Simulation summary

Formula & Symmetry & System & Theory & Result & experimental value \\
\hline
CdO$_4$Sr$_3$ & Pm-3m & - & HSE06 hybrid DFT & theoretical E$_g$ (direct) 2.135 eV & - \\
Al$_4$AsPSb$_2$ & Cm & - & RS-DDH & theoretical E$_g$ (direct) 1.593 eV & - \\
CaP$_2$SrZn & Cmc2$_1$ & under biaxial strain of -3% in the (001) plane, other dimensions fixed & HSE06 hybrid DFT & theoretical E$_g$ (direct) 1.896 eV; ΔE vs. the undeformed cell 22.19 meV per atom; average in-plane stress (tensile positive) -5.297 GPa & - \\
PbSSeZn & R3m & with the lattice vectors of HgZnSSe & HSE06 hybrid DFT & theoretical E$_g$ (direct) 1.609 eV & - \\
Föppl-structure LiO & - & -0.75% strain applied along the [1-100] axis & DD-r2SCANH & theoretical E$_g$ (direct) 6.601 eV; median energy of optical transitions 15.23 eV & unstrained LiO (P63/mmc): optical gap = 3.0 eV (powder, 295 K, UV/Vis diffuse reflectance) \\
AgGaSe$_2$ & P4$_2$/m & with the lattice vectors of AuGaSe$_2$ & M06-SX & theoretical E$_g$ (direct) 3.882 eV; median energy of optical transitions 7.143 eV & unstrained AgGaSe2 (chalcopyrite, I-42d): band gap = 1.8 eV (298 K) \\
fluorite O$_2$Zr & - & - & HSE06 hybrid DFT & theoretical E$_g$ (direct) 5.433 eV; total energy with respect to the Pbcn structure 21.96 meV per atom & O2Zr (monoclinic, P21/c): smallest direct gap = 5.3 eV (electron energy loss spectroscopy) \\
pyrite-type GeN$_2$ & - & uniaxial ε_[111] = -3%, ε$_⊥$ = 0 & DFT (PBEsol) & theoretical E$_g$ (direct) 3.212 eV & - \\
Ge$_2$H$_6$O$_2$S & Cmcm & - & HSE03 & theoretical E$_g$ (direct) 4.103 eV; direction-averaged hole mass m$_h$ (harmonic mean) 1.535 m_0 & - \\
ordered Cs$_{0.5}$Rb$_{0.5}$O & C2/c & with the lattice vectors of CsKO$_2$ & HSE06 hybrid DFT & theoretical E$_g$ (direct) 3.554 eV; direction-averaged hole mass m$_h$ (harmonic mean) 3.562 m_0 & - \\
AuCl$_3$ & P2$_1$/c & under an applied pressure of 4 GPa & PBE0@PBE & theoretical E$_g$ (direct) 3.132 eV & - \\
S$_6$Se$_4$Sn$_3$Ti$_2$ & P3m1 & - & HSE06+D3(BJ) & theoretical E$_g$ (direct) 0.961 eV & - \\
Mo$_3$S$_4$Se$_2$ & Cm & under an applied pressure of 6 GPa & HSE06+D3 & theoretical E$_g$ (direct) 1.544 eV & - \\
ordered Ba$_{0.8}$Ca$_{0.2}$O & I4/m & - & WC & theoretical E$_g$ (direct) 2.116 eV & - \\
La$_4$O$_8$Pt & Cmmm & with the lattice vectors of La$_4$NiO$_8$ & r2SCAN meta-GGA & theoretical E$_g$ (direct) 2.318 eV & - \\
ramsdellite O$_2$Ti & - & under biaxial strain of +2% in the (100) plane, other dimensions fixed & r2SCAN meta-GGA & theoretical E$_g$ (direct) 2.973 eV & unstrained O2Ti (anatase, I41/amd): smallest direct gap = 3.98 eV (experiment quoted from earlier work) \\
C$_6$H$_5$FN$_2$ & P-1 & under an applied pressure of 1.5 GPa & r2SCAN+D4 & theoretical E$_g$ (direct) 3.736 eV & - \\
B2 BrCs & - & -0.8% equibiaxial strain in (110) & DD-r2SCANH & theoretical E$_g$ (direct) 7.140 eV & unstrained BrCs (Pm-3m): band gap = 7.3 eV \\
Hg$_2$Te$_7$Zn$_5$ & I-4m2 & - & HSE06 hybrid DFT & theoretical E$_g$ (direct) 1.179 eV; direction-averaged hole mass m$_h$ (harmonic mean) 0.233 m_0 & - \\
C$_7$H$_3$F$_2$N & P2$_1$/m & - & HSE06+D3(BJ) & theoretical E$_g$ (direct) 4.503 eV & - \\
Rb3SbO4 & Imm2 & on the lattice of Cs3SbO4 & HSE06 hybrid DFT & theoretical E$_g$ (direct) 3.892 eV & - \\
Kr & Im-3m & - & GW (G₀W₀@HSE06) & theoretical E$_g$ (direct) 11.80 eV; median energy of optical transitions 17.25 eV & Kr (solid, Fm-3m): band gap = 11.7 eV (from Wannier series limit, n=2 and 3 lines, optical exciton series) \\
Ag$_6$O$_6$Te & R-3 & - & GW (G₀W₀@r2SCAN) & theoretical E$_g$ (direct) 1.841 eV & - \\
ordered InP$_{0.5}$Sb$_{0.5}$ & Pmc2$_1$ & - & CAM-B3LYP & theoretical E$_g$ (direct) 2.737 eV & - \\
epsilon-FeSi & - & - & HSE06 hybrid DFT & theoretical E$_g$ (direct) 1.525 eV & smallest direct gap = 0.08 eV (single crystal, 4.2 K, infrared reflectivity and THz spectroscopy) \\
Mg4ZnSe5 & R3m & - & HSE06 hybrid DFT & theoretical E$_g$ (direct) 3.054 eV & - \\
Ba$_2$F$_6$Zn & I4/mmm & -1% equibiaxial strain in (110) & DD-RSH-CAM & theoretical E$_g$ (direct) 11.36 eV & - \\
BAl6P2As5 & Imm2 & +0.5% biaxial strain in the (001) plane & HSE06 hybrid DFT & theoretical E$_g$ (direct) 1.438 eV & - \\
O$_2$PbS$_2$SrZn$_2$ & P3m1 & - & HSE06 hybrid DFT & theoretical E$_g$ (direct) 3.383 eV & - \\
NaO$_9$Rb$_2$Ta$_3$ & P-3m1 & with the lattice vectors of K$_2$NaTa$_3$O$_9$ & HSE06 hybrid DFT & theoretical E$_g$ (direct) 3.767 eV & - \\
β-tridymite O$_2$Si & P6$_3$/mmc & - & HSE06@PBE & theoretical E$_g$ (direct) 7.208 eV & O2Si (P42/mnm): optical gap = 8.75 eV (single crystal, 290 K, optical absorption threshold) \\
Cu2CdSiO2Te2 & C2 & - & r2SCAN meta-GGA & theoretical E$_g$ (direct) 0.905 eV & - \\